Computed values

W₂SiP [P4mm] by PET-OMat-S (machine-learned potential) -> volume per atom 14.1 Å^3/atom
Cd₂HgZnTe₄ [Pm] by GGA-PBEsol -> volume per atom 32.6 Å^3/atom
Pb₄SSe₂Te [R3m], biaxial ε∥ = +1.5%, (112̄0) plane by r²SCANh -> volume per atom 30.5 Å^3/atom
delafossite YCuO₂ [R3̄m], biaxial ε∥ = +2.4%, (0001) plane by PET-OMAD-S+D3(BJ) (machine-learned potential) -> volume per atom 15.2 Å^3/atom
NbSi [Fm3̄m] by MACE-MPA-0 (machine-learned potential) -> volume per atom 16.6 Å^3/atom
BaMoAsO₆ [P312] by vdW-DF2 (remark: doubtful) -> volume per atom 15.8 Å^3/atom
AcHgO6I [P312], +1.5% biaxial strain in the (0001) plane by GGA-PBEsol -> volume per atom 15.7 Å^3/atom
AgCuAl₄ [P4/mcc] by PET-MAD-S 1.6 (machine-learned potential) -> volume per atom 16.0 Å^3/atom
TiAu2Zn [Fm-3m] by PET-OMAD-S (machine-learned potential) -> volume per atom 15.8 Å^3/atom
KAlSiO₄ [I4̄] by r²SCAN -> volume per atom 15.4 Å^3/atom [experimental value: KAlSiO4 (P63): volume = 14.35 Å³/atom (diffraction)]
Ag₂ZnGeTe₄ [I4̄] by GGA-PBEsol -> volume per atom 29.6 Å^3/atom
Mg₂ZnN₂ [I4/mmm], +1% strain applied along the [100] axis by GGA-PBEsol -> volume per atom 11.9 Å^3/atom